DD-r2SCANH with spin-orbit coupling run on mixed-valence perovskite CsAuCl₃ finished: calculated energy gap = 1.7 eV
DD-r2SCANH with spin-orbit coupling run on beta-LiAsSe₂ finished: calculated energy gap = 1.3 eV [experiment: band gap 1.11 eV (powder)]
hybrid DFT (HSE06) run on AgSbCl₆ (R3̄) finished: calculated energy gap = 2.2 eV
hybrid DFT (HSE06) run on Ni₅V₂O₈F₄ (P1̄) finished: calculated energy gap = 4.2 eV
hybrid DFT (HSE06) run on CsKPd (P6₃/mmc) finished: calculated energy gap = 0.6 eV
hybrid DFT (HSE06) run on Mg₄TiGe₃O₁₂ (P1) finished: calculated energy gap = 5.1 eV
HSEsol run on KAu2As (R-3m) finished: calculated energy gap = 1.4 eV
hybrid DFT (HSE06) run on Rb₄I₃ (I4/mmm) finished: calculated energy gap = 0.0 eV
hybrid DFT (HSE06) run on silver tetrafluoroaurate (AgAuF₄) (I4/mcm) finished: calculated energy gap = 2.5 eV
r2SCAN+U run on iron(II) oxide (FeO) (I4̄m2) finished: calculated energy gap = 0.6 eV
DFT (r2SCAN) run on Na₂W₃Mo₃Se₆ (P6̄) finished: calculated energy gap = 0.3 eV
DFT-PBE run on BaAg₂In₂ (I4/mmm) finished: calculated energy gap = 0.0 eV
hybrid DFT (HSE06) run on lithium metaphosphate (LiPO₃) (C222₁) finished: calculated energy gap = 7.8 eV
r2SCANh run on TlZr₂O₅F (Cm) finished: calculated energy gap = 3.0 eV
hybrid DFT (HSE06) run on CuAlS2 (P3m1) finished: calculated energy gap = 2.3 eV [experiment: CuAlS2 (I-42d): band gap 3.49 eV (300 K, optical)]
r2SCAN+rVV10 run on PbHgO (P4/nmm) finished: calculated energy gap = 0.0 eV
r2SCAN+rVV10 run on Cs2TlLuF6 (Fm-3m) finished: calculated energy gap = 5.1 eV
r2SCAN+U run on Sr3Fe2O4F4 (Imm2) finished: calculated energy gap = 1.6 eV
hybrid DFT (HSE06) run on Li₂FeO₃ (Cc) finished: calculated energy gap = 2.2 eV
HSEsol run on CsBr7 (R-3m) finished: calculated energy gap = 2.3 eV
hybrid DFT (HSE06) run on Cu₂HgBr₄ (I4̄2m) finished: calculated energy gap = 1.5 eV
hybrid DFT (HSE06) run on zirconium nitride fluoride (ZrNF) (P2₁/c) finished: calculated energy gap = 3.3 eV
DD-r2SCANH run on K₂Be₂O₃ (P2₁/c) finished: calculated energy gap = 7.6 eV
hybrid DFT (HSE06) run on barium oxide (BaO) (P6₃/mmc) finished: calculated energy gap = 3.5 eV [experiment: BaO (rocksalt, Fm-3m): band gap 4.0 eV]